Crystal  Symmetry  System  Theory  Result  experiment
Ge₆Si₅C  Pm  -  r2SCAN+SOC  electronic density of states near the Fermi level (within about 0.4 eV) 0.053 states/eV per atom  -
chalcopyrite magnesium silicon phosphide  -  -  DFT-HSE06  calculated widest DOS gap near the Fermi level EF 2.005 eV; calculated energy of the lowest unoccupied state relative to the highest occupied state 2.005 eV  band gap = 2.2 eV
Tl₂LiAgIBrCl₂  Pmm2  -  DFT-r2SCAN  conduction-band effective mass 0.69 m0  -
Ti₃Cu₄Ge₂  P31m  Cu_Ti⁰, supercell size: 27 atoms  DFT-PBEsol  electronic density of states near the Fermi level (within about 0.4 eV) 0.562 states/eV per atom  -